{"compound": "MgLa3O", "space_group": "No. 221", "method": "MACE-MPA-0 (machine-learned potential)", "remark": "without LO-TO splitting", "highest optical phonon frequency at Γ [cm⁻¹]": 215}
{"compound": "Ca2HfS4", "space_group": "No. 139", "method": "PBE0", "mean atomic volume [Å^3/atom]": 24.3}
{"compound": "RuWO5", "space_group": "No. 38", "method": "SCAN", "remark": "doubtful: it includes the strain energy of another functional's geometry", "E_f [eV per atom]": -1.69}
{"compound": "HfNbZn2", "space_group": "Fm-3m", "method": "DFT-HSE06", "N(E) within ~0.2 eV of E_F [states/eV per atom]": 0.781, "mean carrier speed at the Fermi energy [10⁵ m/s]": 3.095}
{"compound": "AgHg2AlS4", "space_group": "No. 121", "method": "PET-MAD-S 1.6 (machine-learned potential)", "incompressibility [GPa]": 59}
{"compound": "IrO2", "space_group": "P42/mnm", "system": "-1.5% uniaxial strain along [001]", "method": "MS-B86bl", "mean atomic volume [Å^3/atom]": 10.7, "experiment": "unstrained IrO2 (P42/mnm): volume 10.68 Å³/atom (diffraction)"}
{"compound": "BaSi6N8O", "space_group": "No. 44", "system": "-3.6% (001) biaxial strain", "method": "CHGNet 0.3.0 (machine-learned potential)", "strain energy [meV atom⁻¹]": 32.17, "mean in-plane stress (negative in compression) [GPa]": -12.11}
{"compound": "InSbNAs", "space_group": "No. 160", "method": "DFT-r2SCAN", "E_f [eV per atom]": 0.35}
{"compound": "TiNi2Si2", "space_group": "No. 139", "method": "PET-OMat-S (machine-learned potential)", "lowest q = 0 optical phonon frequency ν_opt (minus sign if imaginary) [cm⁻¹]": 175.5}
{"compound": "1T-TiSe2", "system": "strained +3% in shear between [1-100] and [0001]", "method": "HSE06+D3(BJ)", "N(E) within ~0.2 eV of E_F [states/eV per atom]": 0.102}
{"compound": "Ca2Au2PSb", "space_group": "No. 156", "system": "at 2 gigapascals", "method": "DFT-PBEsol", "mean atomic volume [Å^3/atom]": 21.5}
{"compound": "Ge5SSeTe3", "space_group": "Cm", "system": "+1% biaxial strain in the (001) plane", "method": "DFT-r2SCAN", "mean atomic volume [Å^3/atom]": 26.2}